monoclinic SrCa3Au2P2 (strontium calcium gold phosphide) (Cm)
functional: PET-OMat-S (machine-learned potential)
volume: 28.6 Å³/atom

monoclinic In4Ga2Te3Se3 (Cm)
functional: PET-OMat-S+D3(BJ) (machine-learned potential)
volume: 30.4 Å³/atom

cubic Mg3Cd5Si4 (magnesium cadmium silicide) (P-43m)
functional: DFT (LDA)
volume: 20.3 Å³/atom

tetragonal Rh2ZnGe (rhodium zinc germanide) (P4/mmm)
functional: SevenNet-l3i5 (machine-learned potential)
volume: 14.0 Å³/atom

rhombohedral FeCuAs2O6 (R3)
functional: DFT-PBEsol
volume: 11.6 Å³/atom

tetragonal Ni3B (nickel boride) (I-4)
functional: SevenNet-0 (machine-learned potential)
volume: 9.3 Å³/atom
lab value: Ni3B (Pnma): volume = 9.48 Å³/atom (293 K, diffraction)

tetragonal BaPbTiNbO6 (I4/mmm)
functional: DFT-PBEsol
volume: 12.8 Å³/atom

tetragonal ScZrP2 (scandium zirconium phosphide) (P4/mmm)
functional: DFT-PBEsol
volume: 17.9 Å³/atom

tetragonal intermetallic Ta5Nb4Pd (P4/mmm)
functional: SevenNet-0 (machine-learned potential)
volume: 18.0 Å³/atom

orthorhombic BaPb4S5 (barium lead sulfide) (Immm)
functional: PET-OMat-S (machine-learned potential)
volume: 28.4 Å³/atom

monoclinic intermetallic VIrRhCo (P2/m)
functional: BLYP
volume: 13.5 Å³/atom

hexagonal TiTe2 (titanium telluride) (P6_3mc)
functional: rVV10
volume: 28.4 Å³/atom
lab value: TiTe2 (P-3m1): volume = 26.76 Å³/atom (diffraction)